- SrPt₂ZnGe [I4̄m2]: PET-OMAD-S (machine-learned potential) (remark: without LO-TO splitting) maximum zone-center phonon frequency (no LO-TO splitting) 207 cm-1
- NbMoSi [Pnma], (001) surface plane, film thickness 8.0 Å: HSE12s electronic density of states near the Fermi level (within about 0.2 eV) 0.575 states/eV per atom
- Ni2B [I4/mcm], S substituting for B, 1 in 8: r²SCAN+SOC electronic density of states near the Fermi level (within about 0.4 eV) 0.564 states/eV per atom
- YS2 [P21/c], (001) surface, 15.4 Å film: hybrid DFT (HSE06) ionization potential 5.65 eV
- inverse perovskite Ca₃SnO: DFT (r2SCAN) calculated occupied-unoccupied gap 0.141 eV
- Nb₂MoZn [P4/mmm], (110) surface plane, film thickness 11.5 Å: DFT (r2SCAN) mean nearest-neighbour (NN) spacing 2.708 Å, distance between the top and bottom atomic planes of the slab 9.562 Å, shortest interatomic distance d_min 2.640 Å
- orthorhombic PtSi [Pnma], (110) surface, 6.1 Å film: r²SCAN+SOC WF 4.94 eV [experimental value: PtSi (Pnma): work function 5.4 eV (approximate mid-value of reported values)]
- Mg2CdO3 [Cc], neutral H interstitial, 36-atom cell, from the pure elements: SevenNet-l3i5 (machine-learned potential) defect formation energy 0.37 eV
- BaRh₂In [R3̄m], (101̄0) surface plane, film thickness 5.3 Å: DFT (PBEsol) WF 2.77 eV
- WTiSi3C5 [P3m1]: hybrid DFT (HSE06) electronic density of states near the Fermi level (within about 0.4 eV) 0.228 states/eV per atom
- SrGa₆ [P4/mmm], substitutional Hg on the Ga site (3-fold site), site fraction 1/24: MS-B86bl electronic density of states near the Fermi level (within about 0.4 eV) 0.299 states/eV per atom
- Mg₂Pd₅Ag₂Au₃ [C2/m]: DFT (r2SCAN) ΔH_f -0.37 eV per atom
- HfGeSi2O8 [Immm], neutral O vacancy (next to 2 Si), 36-atom cell, from the pure elements: AM05 (remark: doubtful: it includes the strain energy of another functional's geometry) defect formation energy 6.21 eV
- ZrS₂ [Fd3̄m], (001) surface plane, film thickness 10.3 Å: hybrid DFT (HSE06) mean nearest-neighbour (NN) spacing 2.483 Å, distance between the top and bottom atomic planes of the slab 8.201 Å, shortest interatomic distance d_min 2.438 Å
- Ba3CaTe4 [Cmmm]: PET-MAD-S 1.6 (machine-learned potential) ΔH_f -2.08 eV per atom
- Cr2MoVO6 [R3], neutral Cr vacancy (site 1 of 2), 40-atom cell, from the pure elements: DFT (r2SCAN) (remark: doubtful: it includes the strain energy of another functional's geometry) defect formation energy 1.71 eV
- Fe2Pd8Sb [C2/m], (110) surface, 7.6 Å film: hybrid DFT (HSE06) magnetic moment per atom 0.72 μB per atom
- ZrTiNi₂Ge₂ [R3m], (112̄0) surface plane, film thickness 6.0 Å: DFT (r2SCAN) mean nearest-neighbour (NN) spacing 2.400 Å, distance between the top and bottom atomic planes of the slab 4.188 Å, shortest interatomic distance d_min 2.346 Å
- LiFeO₃ [R3̄], neutral H interstitial defect, 40 atoms/cell: hybrid DFT (HSE06) calculated occupied-unoccupied gap 1.998 eV, total spin magnetic moment of the cell 1 μ_B, max. atomic spin moment m_s 2.780 μ_B
- AuI [Fddd], substitutional Br on the I site, site fraction 1/16: MS0 (remark: doubtful: it includes the strain energy of another functional's geometry) substitutional energy 0.03 eV
- VPt₂Pd₆ [Fmmm], neutral vacant Pt site, 27 atoms/cell: r²SCAN+SOC electronic density of states near the Fermi level (within about 0.4 eV) 0.935 states/eV per atom
- PtTe [P42/mmc], (101) surface, 10.2 Å film: PET-OMAD-S (machine-learned potential) surface energy per unit area 0.65 J m-2
- 2H delafossite AgAlO₂, substitutional Te on the Al site, site fraction 1/8: SCAN calculated largest spacing between adjacent energy levels near the Fermi level 0.680 eV, calculated occupied-unoccupied gap 0.000 eV [experimental value: undoped AgAlO2 (Pna21): band gap 2.83 eV]
- MgSc₂Au [P4/mmm], neutral Mg-on-Au antisite, vs. pure elements, 32 atoms/cell: PET-OMat-S (machine-learned potential) defect formation energy 1.71 eV
- CrCuAl [P4/nmm], (100) surface, 8.8 Å film: hybrid DFT (HSE06) electronic density of states near the Fermi level (within about 0.2 eV) 0.409 states/eV per atom
- SrRh₂Bi₂ [P2₁/m]: DFT (r2SCAN) electronic density of states near the Fermi level (within about 0.2 eV) 0.584 states/eV per atom
- Ba₅P₄ [Cmce], substitutional Si on the P site (next to 1 P), site fraction 1/16: DFT (r2SCAN) cell parameter a 16.74 Å, unit-cell parameter b 8.395 Å, lattice constant c 8.483 Å, average distance from the dopant atom to the nearest neighboring atom 2.287 Å, volume change per atom 0.689 %
- Nb₈Co [I4/mmm], (100) surface plane, film thickness 9.6 Å: DFT (r2SCAN) (remark: doubtful: the cells may be in different spin or electronic states, so their differences needn't come from the stated change) surface energy per unit area 2.49 J m-2
- Pt₆Pd₅Ga [Immm]: PET-OMat-S (machine-learned potential) atomic volume 15.3 Å3/atom
- Hf₂SSe₃, ultrathin sheet: DFT-LDA ionization potential 5.90 eV
- La2Rh4Ga3Al [P-4m2], neutral Rh vacancy (site 3 of 3), 30-atom cell, from the pure elements: DFT (PBEsol) defect formation energy 1.81 eV
- TiNb₃C₂P₂ [P3m1], (112̄0) surface plane, film thickness 4.9 Å: HSE12s calculated bandgap 0.00 eV